orthorhombic scandium gallium telluride (ScGaTe3) (Cmc2_1, no. 36) by HSE06 hybrid DFT => calculated energy band gap 0.9 eV
rhombohedral BaAl2O(BO3)2 (R32, no. 155), start: HSE06 by GW (G₀W₀@HSE06) => calculated energy band gap 8.5 eV [experiment: optical gap 6.19 eV]
eulytine (Bi4Si3O12) by DD-r2SCANH with spin-orbit coupling => calculated energy band gap 5.8 eV [experiment: optical gap 4.35 eV (single crystal, transmission cut-off wavelength)]
tetradymite-type Sb2Te2Se, start: HSE06 by GW (G₀W₀@HSE06) => calculated energy band gap 0.3 eV [experiment: band gap 0.34 eV (296 K, optical transmission)]
HgZn31O16Se16 (C2) by r2SCANh => calculated energy band gap 1.6 eV
GdCuS2 (P21/c) by HSE06 hybrid DFT => calculated energy band gap 2.2 eV
cubic perovskite CsCaCl3 (Pm-3m) by HSE06 hybrid DFT => calculated energy band gap 6.8 eV
tetragonal bismuth scandium oxide (BiScO4) (I4_1md, no. 109) by HSE06 hybrid DFT => calculated energy band gap 1.4 eV
triclinic strontium magnesium cadmium oxide (SrMg8Cd7O16) (P-1, no. 2) by r2SCANh => calculated energy band gap 3.0 eV
BiO(CH4N2)(CH4PO3N2)(CH5PO3N2)2(OH)2 (P1), start: r²SCAN by GW (G₀W₀@r2SCAN) => calculated energy band gap 5.1 eV
monoclinic SrAl2O4 by r2SCANh => calculated energy band gap 5.8 eV [experiment: band gap 6.5 eV]
monoclinic mercury beryllium telluride (HgBe2Te3) (Cc, no. 9) by G0W0 with spin-orbit coupling => calculated energy band gap 2.2 eV
rhombohedral Gd2SiI2 (R-3m, no. 166) by r2SCAN meta-GGA => calculated energy band gap 0.4 eV
Mg4CdTe5 (I-4) by DD-r2SCANH with spin-orbit coupling => calculated energy band gap 3.4 eV
monoclinic AlSb(BO3)2 (C2, no. 5) by HSE06 hybrid DFT => calculated energy band gap 5.6 eV
orthorhombic silver cadmium vanadium oxide (AgCdVO4) (Pnma, no. 62) by an optimally tuned hybrid with spin-orbit coupling => calculated energy band gap 4.9 eV
orthorhombic ordered InAs0.75P0.25 (Pmm2, no. 25) by HSE06 with spin-orbit coupling => calculated energy band gap 0.5 eV
monoclinic Ag2In2GeS6 (Cc, no. 9) by DD-r2SCANH with spin-orbit coupling => calculated energy band gap 2.5 eV [experiment: optical gap 2.0 eV (single crystal, 200 K)]
orthorhombic Sc2Se2S (Fddd, no. 70) by G0W0 with spin-orbit coupling => calculated energy band gap 1.9 eV
boron subarsenide (B6As) by HSE06 hybrid DFT => calculated energy band gap 3.4 eV [experiment: band gap 3.37 eV (294 K, photoluminescence)]
tetragonal ZnBeGe2N4 (I-4, no. 82) by G0W0 with spin-orbit coupling => calculated energy band gap 4.1 eV
zircon-type ScVO4 (I4_1/amd, no. 141) by HSE06 hybrid DFT => calculated energy band gap 4.2 eV [experiment: optical gap 3.49 eV (77 K, lowest band of the luminescence excitation spectrum)]
tetragonal Mg3Rh3Ga intermetallic (I4mm, no. 107) by DFT-LDA => calculated energy band gap 0.0 eV
trigonal ordered Mg0.2Hg0.8O (P3m1, no. 156) by HSE06 hybrid DFT => calculated energy band gap 0.0 eV
tetragonal ordered Mg0.5Hg0.5Se (P-4m2, no. 115) by G0W0 with spin-orbit coupling => calculated energy band gap 1.8 eV
rhombohedral bismuth indium sulfide (Bi3InS6) (R3m, no. 160) by G0W0 with spin-orbit coupling => calculated energy band gap 1.1 eV
AgGe12Si16As3 (P1) by HSE06 hybrid DFT => calculated energy band gap 0.5 eV
chalcopyrite CuAlS2 (I-42d, no. 122) by DD-RSH-CAM with spin-orbit coupling => calculated energy band gap 3.9 eV [experiment: band gap 3.49 eV (300 K, optical)]
monoclinic Ge4SiSe6 (Cc, no. 9) by HSE06 hybrid DFT => calculated energy band gap 1.7 eV
trigonal ordered Mg0.5Zn0.5Te0.5S0.5 (P3m1, no. 156) by r2SCAN+rVV10 => calculated energy band gap 2.1 eV
tetragonal TlInTe2 by r2SCAN meta-GGA => calculated energy band gap 0.0 eV [experiment: band gap 0.86 eV (indirect)]
monoclinic Tl8Ti8W7SeO40F8 (C2, no. 5) by r2SCANh => calculated energy band gap 3.8 eV